orthorhombic RbLiZnTeS [#20] was studied in HSE, where its mean atomic volume equals 26.7 A^3/atom. Within r²SCAN+rVV10, monoclinic Hf7ZrFe2Ni2As4 [#8] is found to have a mean atomic volume of 17.1 A^3/atom. Experimentally, Ni3B (Pnma) has a volume of 9.48 Å³/atom (293 K, diffraction). orthorhombic Ni3B [#63] was studied in r²SCAN, where its mean atomic volume equals 9.1 A^3/atom. Within PET-OMat-S (machine-learned potential), Cu2Sn3 [P63/mmc] is found to have a mean atomic volume of 21.2 A^3/atom. Within r²SCAN, Y2Cu2Ge [C2/m] is found to have a mean atomic volume of 19.6 A^3/atom. Measurements on CuAgO2 (R-3m) find a volume of 12.39 Å³/atom (diffraction). Within DFT-LDA, tetragonal CuAgO2 [#98] is found to have a mean atomic volume of 12.0 A^3/atom. monoclinic Cd3SnAt8 [#6] was studied in rVV10, where its mean atomic volume equals 40.5 A^3/atom. Experiment gives TeO2 (P41212) a volume of 14.66 Å³/atom (diffraction). α-TeO2 [P41212] was studied in AM05, where its mean atomic volume equals 14.9 A^3/atom.